Calculated properties

K₃Cu₃Th₂S₇ (Cmcm) was studied in MS2, where its energy of formation equals -1.37 eV/atom. Experiment gives SiP (Cmc21) a formation enthalpy of -62 kJ/mol (298 K, relative to white phosphorus). orthorhombic SiP (Cmc21) was studied in rev-vdW-DF2, where its energy of formation equals -0.15 eV/atom. RbTiO(PO4) (Pna21) was studied in r2SCAN+rVV10, where its energy of formation equals -2.89 eV/atom. scheelite-type lead tungstate (I4₁/a) was studied in SCAN, where its elastic constant C33 equals 112 GPa, its elastic constant C44 equals 24.5 GPa and its elastic constant C66 equals 44.2 GPa. As measured, SrS (Fm-3m) has an electronic permittivity of 4.4 (rock-salt). rock-salt SrS (Fm-3m) was studied in revPBE+D3, where its electronic permittivity equals 4.64. In experiments on CsGeI3 (R3m), the band gap is 1.6 eV. CsGeI3 (R3m) (on the r2SCAN+rVV10 structure) was studied in r2SCAN0, where its calculated least direct gap equals 1.66 eV. Within r2SCAN+rVV10, FeAl2O4 (Fd-3m) (remark: in its own antiferromagnetic order) is found to have a net moment of 0.00 μB/atom. Within BLYP, Ba₂B₁₀O₁₇ (P1̄) (remark: it relaxed far from the starting structure) is found to have a calculated least direct gap of 5.61 eV. Experimentally, NdAlGe (I41md) has a = 4.231, c = 14.636 Å (tetragonal LaPtSi type, 173 K, single crystal x-ray diffraction). NdAlGe (I41md) was studied in PBE, where its lattice constant a equals 4.272 Å and its lattice constant c equals 14.767 Å. Experiment gives CaO (Fm-3m) a = 4.811 Å. Within LAK, B1 calcium oxide is found to have a lattice constant a of 4.819 Å. Measurements on Bi4GeTe7 (P-3m1) find a band gap of 0.22 eV (0 K, intrinsic conductivity against temperature). Within TASK, Bi4GeTe7 (P-3m1) (on the r2SCAN+rVV10 structure) is found to have a calculated least direct gap of 1.12 eV. Experiment gives AlN (P63mc) a band gap of 6.0 eV (direct). Within CAM-B3LYP, wurtzite AlN (P63mc) (on the r2SCAN structure) is found to have a calculated least direct gap of 8.97 eV. Experimentally, CdP2 (P43212) has a refractive index of 3.281 (single crystal, at 632.8 nm, along c, 293 K). Within HSE06, beta-CdP2 (P43212) (remark: of the electrons alone, at long wavelengths) is found to have a refractive index of 2.86 and a birefringence of 0.0953. As measured, SiC (F-43m) has an electronic permittivity of 6.38 (3C, 298 K). Within revPBE+D3, 3C-silicon carbide is found to have an electronic permittivity of 6.91. full-Heusler Mn₂VGa was studied in r²SCAN, where its cohesive energy equals 3.79 eV per atom. In the lab, EuMg2Sb2 (P-3m1) shows a = 4.686, c = 7.723 Å (trigonal CaAl2Si2-type, 300 K, powder XRD). EuMg₂Sb₂ (P3̄m1) was studied in r2SCAN+rVV10, where its lattice constant a equals 4.684 Å and its lattice constant c equals 7.655 Å. Experimentally, ZnSb2O6 (P42/mnm) has a band gap of 3.31 eV (single crystal, 295 K, UV-vis absorption edge). ordoñezite (zinc antimonate) (geometry optimized with r2SCAN) was studied in G₀W₀@r2SCAN, where its calculated least direct gap equals 3.24 eV. inverse Heusler Fe₂CoSi was studied in RPBE, where its spin moment of Fe equals 2.69 μB and its spin moment of Co equals 1.07 μB. Within vdW-DF2, NZP-type RbTi₂(PO₄)₃ is found to have an energy of formation of -2.69 eV/atom. When CuAlS2 (I-42d) is measured, the band gap is 3.6 eV (chalcopyrite). chalcopyrite copper aluminum disulfide was studied in HSE06+D3, where its calculated least direct gap equals 3.14 eV. In the lab, ErPO4 (I41/amd) shows a formation enthalpy of -1985 kJ/mol (powder, 298 K, oxide-melt drop solution calorimetry). xenotime erbium phosphate was studied in PBE+D3, where its energy of formation equals -3.10 eV/atom. Measurements on YSi (Cmcm) find a = 4.25 Å (on the paper's own axes). Within r2SCANh, CrB-type yttrium monosilicide is found to have a lattice constant a of 4.284 Å, a lattice constant b of 10.565 Å and a lattice constant c of 3.826 Å. In experiments on Sb (R-3m), the C33 is 44.8 GPa (trigonal, single crystal, 298 K), the C44 is 39.3 GPa (single crystal, 295 K) and the C66 is 34.2 GPa (single crystal, 298 K). A7 antimony was studied in PBE0, where its elastic constant C33 equals 33.7 GPa, its elastic constant C44 equals 34.6 GPa and its elastic constant C66 equals 36.5 GPa. Measurements on SnO2 (P42/mnm) find a = 4.74 Å. Within vdW-DF-cx, cassiterite (tin dioxide) is found to have a lattice constant a of 4.773 Å and a lattice constant c of 3.220 Å.